crystal; space group; case; method; remark; result; measured
BiAs3Se6; No. 11; -; HSE06; -; "calculated minimum vertical band gap 1.239 eV; mh* (harmonic average over directions) 0.518 m₀"; -
HfTaSn2S8; No. 12; Ge-on-Sn substitution (Ge_Sn), 1 in 4; HSE06+D3(BJ); -; DOS within ~0.4 eV of EF 0.154 states/eV per atom; -
YB6; No. 221; Ga-on-B substitution (Ga_B), 1 in 24; optB86b-vdW; -; DOS within ~0.4 eV of EF 0.129 states/eV per atom; -
ThOI2; No. 160; 2D form, 2 layers; MACE-MPA-0+D3(BJ) (machine-learned potential); -; cleaving energy 0.35 J m-2; -
In2MnZr2S6; No. 12; (0 1 0) facet, 10.9 Å film; SevenNet-0 (machine-learned potential); not the ground state; surface energy σ 0.57 J m-2; -
MgZn3Se3Te; No. 160; -; r²SCAN; -; V/N 25.1 A^3/atom; -
Y4Hf2ZrO12; No. 1; -; SevenNet-l3i5+D3(BJ) (machine-learned potential); -; formation energy per atom -3.63 eV atom⁻¹; -
In5AlNP5; No. 8; neutral missing In atom (V_In) (site 1 of 5), 24-atom cell; r²SCAN; doubtful: the moment doesn't fit the electron count, so bands are partly filled on this k-mesh; "net spin magnetisation per cell 2.444 μ_B; maximum spin magnetic moment on a single atom 0.683 μ_B"; -
Y3Sc2InN6; C2/m; (100) surface, 10.0 Å film; HSE06; -; calculated minimum vertical band gap 1.694 eV; -
NbFeNiGa; I-4m2; neutral Fe-on-Nb antisite, 32-atom cell; mBEEF; doubtful: the cells may be in different spin or electronic states, so their differences needn't come from the stated change; "DOS within ~0.4 eV of EF 0.679 states/eV per atom; net spin magnetisation per cell 11.98 μ_B"; -
NbV2W3Mo6; No. 65; (0 1 0) facet, 9.4 Å film; HSE06; -; calculated band gap Eg 0.00 eV; -
SnGe2; I41/amd; In substituting for Sn, 1 in 10; PBEsol; -; DOS within ~0.4 eV of EF 0.167 states/eV per atom; -
CaLi4AsP; No. 10; -; PBEsol; doubtful; average electron effective mass 0.41 m₀; -
antifluorite Mg2Si; -; Co-on-Mg substitution (Co_Mg), 1 in 16; HSE03; -; "calculated largest eigenvalue gap in the neighborhood of the Fermi level 0.304 eV; calculated occupied-unoccupied gap 0.304 eV"; undoped Mg2Si (Fm-3m): band gap 0.77 eV (extrapolated to 0 K)
Zn3TeS2; No. 36; -; PBEsol; -; V/N 21.8 A^3/atom; -
V2Se; P4/nmm; -; r2SCAN+rVV10; -; DOS within ~0.4 eV of EF 0.752 states/eV per atom; -
Ta2Mo3CrC6; P3m1; neutral Ta vacancy (site 1 of 2), 48-atom cell, from the pure elements; r2SCAN-L; doubtful: it includes the strain energy of another functional's geometry; formation energy 4.02 eV; -
FeCo3; No. 166; (11-20) facet, 7.4 Å film; r²SCAN; -; surface energy σ 2.60 J m-2; -
LiOsF6; No. 148; -; mBEEF; doubtful: it includes the strain energy of another functional's geometry; formation energy per atom -2.23 eV atom⁻¹; -
Pt3Al; No. 140; Ru-on-Al substitution (Ru_Al), 1 in 8; MACE-MPA-0 (machine-learned potential); -; substitution energy 3.49 eV; -
Sc2SbSe; No. 187; -; r²SCAN; -; "unit-cell edge length a 4.011 Å; c-axis length 6.721 Å"; -
HfSc7As4; I-42m; -; PBEsol; doubtful; "DOS within ~0.4 eV of EF 0.764 states/eV per atom; enthalpy of mixing ΔH_mix from the P4/nmm end members Sc2As and Hf2As -0.115 meV atom⁻¹"; -
SrMg2Pt; No. 160; (11-20) facet, 6.9 Å film; vdW-DF3-opt1; doubtful: it includes the strain energy of another functional's geometry; surface energy σ 0.80 J m-2; -
ordered Ba0.5Sr0.5Au2; No. 191; neutral missing Sr atom (V_Sr), 24-atom cell, from the pure elements; HSE06; doubtful: it includes the strain energy of another functional's geometry; formation energy 3.17 eV; -